Calculated properties

When TaMoS4 [Cm] (+0.75% biaxial strain in the (100) plane) is calculated with PBE+D3(BJ), the longest Mo–X distance (X = first-shell neighbor) is 2.424 Å and the ε_zz (z normal to the (100) plane) is -0.254 %.
We ran PBE on FeNi [R-3m, rhombohedral] (-0.8% (0001) biaxial strain) and found that its ε_zz (z normal to the (0001) plane) is 0.415 %.
When Zn5CdS3Se3 [Cm, monoclinic] (-1% (001) biaxial strain) is calculated with SevenNet-0 (machine-learned potential), the elastic strain energy is 1.238 meV/atom and the average in-plane normal stress (+ tensile, − compressive) is -0.872 GPa.
We ran PBE on Tl3Pr [Pm-3m, cubic] (remark: not the ground state) and found that its magnetic moment is 0.65 μB per atom.
We ran PBE+D3(BJ) on WNbS2Te2 [P3m1, trigonal] (ε_[1-100] = +1%, uniaxial) and found that its cell parameter a is 3.417 Å, its cell length c is 12.87 Å, its density ρ is 7.650 g/cm3, its nearest-neighbor distance averaged over all atoms is 2.546 Å, its shortest Nb nearest-neighbour distance is 2.441 Å and its longest Nb–X distance (X = first-shell neighbor) is 2.452 Å.
When Ni2LaCaC6 [Fm-3m, cubic] is calculated with PBEsol, the volume is 11.6 Å³/atom.
We ran PBE on a sheet of WSeTe and found that its frequency of the lowest Γ-point optical mode (negative values denote imaginary frequencies) is 137.7 cm^-1.
We ran PET-OMAD-S (machine-learned potential) on PbSi3C2Ge2 [Cmm2, orthorhombic] and found that its frequency of the lowest Γ-point optical mode (negative values denote imaginary frequencies) is 70.40 cm^-1.
When ZnCd5S6 [P3m1, trigonal] is calculated with HSE06, the calculated band gap is 2.35 eV.
When ordered MnS0.5Se0.5 [P3m1, trigonal] (+1.6% (10-10) biaxial strain) is calculated with WC (remark: not the ground state), the ⟨v_F⟩ is 1.657 10⁵ m/s and the maximum local spin moment is 4.264 Bohr magnetons.
When Mn2CsP2 [I4/mmm, tetragonal] (ferromagnetic (110) sheets with alternating magnetization) is calculated with PBEsol, the magnetic moment is 0.00 μB per atom.
We ran LDA on Cd6Se5Te [Cm, monoclinic] (+1.6% (100) biaxial strain) and found that its cell parameter a is 21.94 Å, its unit-cell edge length b is 4.379 Å, its cell length c is 7.152 Å, its density ρ is 5.784 g/cm3, its nearest-neighbor distance averaged over all atoms is 2.630 Å and its shortest Te nearest-neighbour distance is 2.750 Å.
When Ca2N [R-3m] is calculated with PBE+D3(BJ), the electronic density of states near the Fermi level (within about 0.2 eV) is 0.317 states/eV per atom and the ⟨v_F⟩ is 4.372 10⁵ m/s.
When HfSr2GeO6 [Fm-3m, cubic] is calculated with r2SCAN (remark: doubtful), the orientationally averaged effective hole mass (harmonic average) is 1.190 mₑ.
When cuprite-type Ag2O (ε_[110] = +1.5%, uniaxial) is calculated with PET-MAD-S 1.6 (machine-learned potential) (remark: without LO-TO splitting), the maximum zone-center phonon frequency (no LO-TO splitting) is 548 cm^-1. When unstrained Ag2O (Pn-3m) is measured, the highest zone-centre phonon is 540 cm⁻¹ (powder, 300 K, far-infrared absorption).
We ran PBEsol on SrBiO2I [Cmcm] (+1% biaxial strain in the (010) plane) and found that its longest I–X distance (X = first-shell neighbor) is 4.475 Å and its ε_zz (z normal to the (010) plane) is -1.010 %.
When AlCr2Ti2N3 [P63mc, hexagonal] (-1.5% (0001) biaxial strain) is calculated with MACE-MPA-0 (machine-learned potential), the volume is 10.2 Å³/atom.
When ordered Sn0.5Ge0.5O2 [Cmmm, orthorhombic] (ε_[001] = +2%, uniaxial) is calculated with LDA, the elastic strain energy is 4.220 meV/atom and the stress along the uniaxial loading direction (positive for tension) is 6.502 GPa.
We ran PET-OMat-S (machine-learned potential) on Nb4AsP3 [C2] (-3% biaxial strain in the (001) plane) and found that its volume is 15.8 Å³/atom.
We ran PBE on Ag4Pt4CoFe3 [Pmm2, orthorhombic] and found that its volume is 15.2 Å³/atom.
When HfZr2GeO8 [P-4m2] is calculated with PBEsol, the calculated smallest direct gap is 1.109 eV.
We ran PET-OMat-S+D3(BJ) (machine-learned potential) on Co2MoTiSi2 [Pmc21, orthorhombic] (at 4 gigapascals) and found that its volume is 12.1 Å³/atom.
We ran MACE-MPA-0+D3(BJ) (machine-learned potential) on InSb3Se2Te4 [Cm, monoclinic] and found that its volume is 29.6 Å³/atom.
When Cr3LiO8 [Pnnm, orthorhombic] (ferromagnetic (001) sheets with alternating magnetization) is calculated with PBEsol, the magnetic moment is 0.00 μB per atom.